Simulation summary

Cd<sub>3</sub>AlGaSnO<sub>8</sub> [#8], +2% biaxial strain parallel to (010) / GGA-PBE / cell length a: 18.71 angstrom / b: 3.304 angstrom / unit cell dimension c: 6.083 angstrom / ρ<sub>calc</sub>: 6.060 g/cm³ / average nearest-neighbour interatomic distance: 2.043 angstrom / shortest Al–neighbor distance in the first coordination shell: 1.920 angstrom
SbAlNP [#156], lattice parameters set to GaAlNP values / GGA-PBEsol / D(E) averaged from about 0.2 eV below to about 0.2 eV above E<sub>F</sub>: 0.176 states/eV per atom
MnB<sub>2</sub> [#191], +3% biaxial strain in (0001), no Poisson relaxation / AM05 / computed band gap E<sub>g</sub>: 0.00 eV; vs experiment: unstrained MnB2 (P6/mmm): band gap = 0 eV (a metal, no gap)
S [P3121] / GGA-PBE (remark: doubtful) / mean atomic volume: 34.0 Å³/atom; vs experiment: S (Fddd): volume = 25.32 Å³/atom (diffraction)
KTiPBr [#160] / LDA / net magnetic moment μ: 0.25 μ_B/atom
AuInSn<sub>2</sub> [#164] / PET-MAD-S 1.6 (machine-learned potential) (remark: without LO-TO splitting) / maximum zone-center phonon frequency (no LO-TO splitting): 138 cm^-1
CoZnAsBr [#160], -1.2% biaxial strain parallel to (0001) / GGA-PBEsol / strain along the (0001) plane normal: 0.695 %
ordered Sn<sub>0.5</sub>Si<sub>0.5</sub>O<sub>2</sub> [#216] / r²SCAN (remark: doubtful) / hole conductivity effective mass (directional harmonic mean): 2.573 m_e
BaSrTi<sub>2</sub>O<sub>6</sub> [#8], uniaxial strain ε = -0.5% along [010] / GGA-PBEsol / computed minimum direct band gap: 2.116 eV; vs experiment: BaSrTi2O6 (alloy, Pm-3m): smallest direct gap = 3.96 eV (film, optical transmittance)
Nb<sub>2</sub>W<sub>2</sub>Se<sub>5</sub>Te<sub>3</sub> [#156], +0.5% biaxial strain parallel to (0001) / rev-vdW-DF2 / D(E) averaged from about 0.4 eV below to about 0.4 eV above E<sub>F</sub>: 0.424 states/eV per atom / strain energy: 0.496 meV/atom / mean in-plane stress σ<sub>∥</sub> (positive = tensile): 0.869 GPa
MoO<sub>2</sub>, freestanding sheet / GGA-PBE / conduction band minimum below the vacuum level: 5.70 eV
Ti<sub>8</sub>CN<sub>7</sub> [#65], +2% biaxial strain parallel to (001) / GGA-PBE / D(E) averaged from about 0.4 eV below to about 0.4 eV above E<sub>F</sub>: 0.422 states/eV per atom / strain energy: 14.13 meV/atom / mean in-plane stress σ<sub>∥</sub> (positive = tensile): 11.35 GPa
ordered Mg<sub>0.5</sub>Zn<sub>0.5</sub>O [#160], under 2 GPa pressure / rigid-ion Morse (force field) / mean atomic volume: 11.7 Å³/atom
NaLiTiCoO<sub>4</sub> [#8], +3% shear deformation between [001] and [010] / GGA-PBE / largest local magnetic moment (spin contribution): 2.538 Bohr magnetons / strain energy: 0.707 meV/atom / shear stress: 1.465 GPa
Al<sub>4</sub>C<sub>2</sub>Ge [#160], under 8 GPa pressure / GGA-PBE / ΔV/V<sub>0</sub>: -6.987 %
monoclinic Na<sub>2</sub>CO<sub>3</sub>, +3% biaxial strain parallel to (010) / GGA-PBE / strain energy: 3.988 meV/atom / mean in-plane stress σ<sub>∥</sub> (positive = tensile): 1.909 GPa